compound & space group & case & theory & remark & result & expt. \\
\hline
ordered W$_{0.5}$Mo$_{0.5}$S$_{2}$ & - & two-dimensional crystal & revPBE & - & electron affinity χ 4.1 eV & - \\
indium disilicate & No. 12 & - & HSE06@PBE & - & calculated lowest direct band-gap energy E$_{dir}$ 4.696 eV & - \\
SrCaZr$_{2}$O$_{6}$ & No. 121 & under uniaxial strain of +2% in the [001] direction, other dimensions fixed & SevenNet-l3i5 (machine-learned potential) & - & strain energy E$_{s}$ 5.891 meV per atom; σ (uniaxial, tension positive) 6.509 GPa & - \\
α-quartz silica & - & - & MACE-MPA-0 (machine-learned potential) & - & average volume per atom 13 A^3/atom & volume 12.62 Å³/atom (diffraction) \\
CaPb$_{2}$Zr$_{3}$O$_{9}$ & No. 38 & - & DFT (PBEsol) & - & a 12.31 Å; b-axis lattice constant 5.821 Å; cell parameter along the c axis 5.997 Å; D$_{calc}$ 6.741 g/cm^3; average nearest-neighbor distance 2.086 Å & - \\
ordered Hg$_{0.5}$Zn$_{0.5}$Se & No. 160 & biaxially strained by +2% in the (0001) plane & DFT (PBEsol) & - & a 4.232 Å; cell parameter along the c axis 20.22 Å; D$_{calc}$ 6.735 g/cm^3; average nearest-neighbor distance 2.510 Å; minimum first-shell coordination distance d$_{min}$ of Zn 2.434 Å; maximum first-shell Zn–neighbour separation r$_{max}$ 2.532 Å & - \\
SrCaHfPbO6 & F-43m & - & SevenNet-l3i5 (machine-learned potential) & without LO-TO splitting & highest-frequency Γ mode without LO–TO splitting 816 cm⁻¹ & - \\
Ga$_{2}$AlN$_{3}$ & No. 156 & biaxially strained by +1% in the (0001) plane & DFT (PBEsol) & - & harmonic mean of the directional hole effective masses 0.444 m_e; strain energy E$_{s}$ 2.993 meV per atom; average of the two in-plane principal stresses (tension taken as positive) 4.419 GPa & - \\
Hf$_{2}$Zr$_{3}$Ti$_{3}$N$_{8}$ & No. 10 & biaxially strained by -4.5% in the (001) plane & DFT (PBE) & - & electronic density of states near the Fermi level (within about 0.4 eV) 0.317 states/eV per atom & - \\
Co$_{2}$VP$_{2}$O$_{9}$ & No. 108 & - & PBE+U & - & a 9.081 Å; cell parameter along the c axis 9.116 Å & - \\
Nb$_{3}$AlC$_{2}$ & No. 194 & - & SevenNet-l3i5 (machine-learned potential) & - & average volume per atom 14 A^3/atom & - \\
AgTaO3 & R3c & - & DFT (PBE) & - & average volume per atom 12 A^3/atom & volume 12.10 Å³/atom (diffraction) \\